| compound | experimental value | method | E_f [eV/atom] |
|---|---|---|---|
| B2 zirconium cobalt | formation enthalpy -71.6 kJ/mol (298 K, direct synthesis calorimetry) | HSE06 hybrid DFT | -0.45 |